{"formula": "WSrO4", "sg": "P4/nbm", "xc": "r2SCAN meta-GGA", "remark": "without LO-TO splitting", "highest optical phonon frequency at Γ [cm^-1]": 921, "measured": "WSrO4 (I41/a): highest zone-centre phonon 921 cm⁻¹ (room-temperature Raman scattering)"}
{"formula": "TiV2MoO6", "sg": "R3", "xc": "r2SCAN+U", "remark": "without LO-TO splitting", "highest optical phonon frequency at Γ [cm^-1]": 660}
{"formula": "NaCl-type LiI", "xc": "r2SCAN+rVV10", "remark": "without LO-TO splitting", "highest optical phonon frequency at Γ [cm^-1]": 145, "measured": "LiI (Fm-3m): highest zone-centre phonon 144 cm⁻¹ (film, far-infrared transmission)"}
{"formula": "TaCa4N4", "sg": "P-1", "xc": "r2SCAN meta-GGA", "remark": "without LO-TO splitting", "highest optical phonon frequency at Γ [cm^-1]": 787}
{"formula": "GaScSr2S5", "sg": "Cmc21", "xc": "r2SCAN meta-GGA", "remark": "without LO-TO splitting", "highest optical phonon frequency at Γ [cm^-1]": 406}
{"formula": "La5Y3O12", "sg": "I212121", "xc": "r2SCAN meta-GGA", "remark": "without LO-TO splitting", "highest optical phonon frequency at Γ [cm^-1]": 546}
{"formula": "GaTlI4", "sg": "P21/c", "xc": "r2SCAN+rVV10", "remark": "without LO-TO splitting", "highest optical phonon frequency at Γ [cm^-1]": 227}
{"formula": "HgCdTe2", "sg": "P-4m2", "xc": "r2SCAN+rVV10", "remark": "without LO-TO splitting", "highest optical phonon frequency at Γ [cm^-1]": 148}
{"formula": "ZrSe3", "sg": "P21/m", "xc": "r2SCAN+rVV10", "remark": "without LO-TO splitting", "highest optical phonon frequency at Γ [cm^-1]": 302, "measured": "highest zone-centre phonon 302 cm⁻¹ (ZrSe3 type, Ag mode, Se-Se pair stretch, Raman)"}
{"formula": "sodalite-type Al6Sr4O12Te", "xc": "r2SCAN meta-GGA", "remark": "without LO-TO splitting", "highest optical phonon frequency at Γ [cm^-1]": 954}
{"formula": "Zn2CuBa2P3", "sg": "P63/mmc", "xc": "r2SCAN meta-GGA", "remark": "without LO-TO splitting", "highest optical phonon frequency at Γ [cm^-1]": 302}
{"formula": "Ti2Pt2InBi", "sg": "I-42d", "xc": "r2SCAN meta-GGA", "remark": "without LO-TO splitting", "highest optical phonon frequency at Γ [cm^-1]": 250}
{"formula": "Si", "sg": "P21/m", "xc": "r2SCAN meta-GGA", "remark": "without LO-TO splitting", "highest optical phonon frequency at Γ [cm^-1]": 526, "measured": "Si (Fd-3m): highest zone-centre phonon 520 cm⁻¹ (Raman scattering)"}
{"formula": "Ga2Ru", "sg": "Fddd", "xc": "r2SCAN meta-GGA", "remark": "without LO-TO splitting", "highest optical phonon frequency at Γ [cm^-1]": 292}
{"formula": "Mo2NaO2Cl6", "sg": "C2/m", "xc": "r2SCAN+U+rVV10", "remark": "without LO-TO splitting", "highest optical phonon frequency at Γ [cm^-1]": 499}
{"formula": "BaCe(CO3)2F", "sg": "R-3m", "xc": "r2SCAN+U", "remark": "without LO-TO splitting", "highest optical phonon frequency at Γ [cm^-1]": 1482}
{"formula": "ordered Cd0.2Zn0.8Se", "sg": "P3m1", "xc": "r2SCAN meta-GGA", "remark": "without LO-TO splitting", "highest optical phonon frequency at Γ [cm^-1]": 244}
{"formula": "SrCa3Se4", "sg": "P4/mmm", "xc": "r2SCAN+rVV10", "remark": "without LO-TO splitting", "highest optical phonon frequency at Γ [cm^-1]": 220}
{"formula": "Pt2PdCaO6", "sg": "Cmmm", "xc": "r2SCAN meta-GGA", "remark": "without LO-TO splitting", "highest optical phonon frequency at Γ [cm^-1]": 673}
{"formula": "Sb4As2Se3", "sg": "C2/m", "xc": "r2SCAN+rVV10", "remark": "has imaginary modes; without LO-TO splitting", "highest optical phonon frequency at Γ [cm^-1]": 207}
{"formula": "HSO3F", "sg": "P212121", "xc": "r2SCAN+rVV10", "remark": "without LO-TO splitting", "highest optical phonon frequency at Γ [cm^-1]": 3099}
{"formula": "VNiNa2F7", "sg": "Imma", "xc": "r2SCAN+U", "remark": "has imaginary modes; without LO-TO splitting", "highest optical phonon frequency at Γ [cm^-1]": 586}
{"formula": "Ga2CuAgSe4", "sg": "I-4", "xc": "r2SCAN meta-GGA", "remark": "without LO-TO splitting", "highest optical phonon frequency at Γ [cm^-1]": 248}
{"formula": "MoAl6Sr4O16", "sg": "I-4m2", "xc": "r2SCAN meta-GGA", "remark": "has imaginary modes; without LO-TO splitting", "highest optical phonon frequency at Γ [cm^-1]": 984}
{"formula": "Cr2GaNaO8", "sg": "C2/m", "xc": "r2SCAN meta-GGA", "remark": "without LO-TO splitting", "highest optical phonon frequency at Γ [cm^-1]": 1048}
{"formula": "MnYS3", "sg": "Pnma", "xc": "r2SCAN meta-GGA", "remark": "without LO-TO splitting", "highest optical phonon frequency at Γ [cm^-1]": 330}
{"formula": "KYTe2O6", "sg": "Pnma", "xc": "r2SCAN meta-GGA", "remark": "without LO-TO splitting", "highest optical phonon frequency at Γ [cm^-1]": 811}
{"formula": "TlRb2CsCl4", "sg": "P2/m", "xc": "r2SCAN+rVV10", "remark": "without LO-TO splitting", "highest optical phonon frequency at Γ [cm^-1]": 157}
{"formula": "Er2CdS4", "sg": "Fd-3m", "xc": "r2SCAN meta-GGA", "remark": "without LO-TO splitting", "highest optical phonon frequency at Γ [cm^-1]": 343}
{"formula": "AgLaSrS3", "sg": "Pnma", "xc": "r2SCAN+rVV10", "remark": "without LO-TO splitting", "highest optical phonon frequency at Γ [cm^-1]": 290}
{"formula": "elpasolite InKRb2F6", "xc": "r2SCAN meta-GGA", "remark": "has imaginary modes; without LO-TO splitting", "highest optical phonon frequency at Γ [cm^-1]": 524, "measured": "highest zone-centre phonon 507 cm⁻¹ (Raman scattering)"}
{"formula": "Sn2RuNiNb2", "sg": "I-42d", "xc": "r2SCAN meta-GGA", "remark": "without LO-TO splitting", "highest optical phonon frequency at Γ [cm^-1]": 248}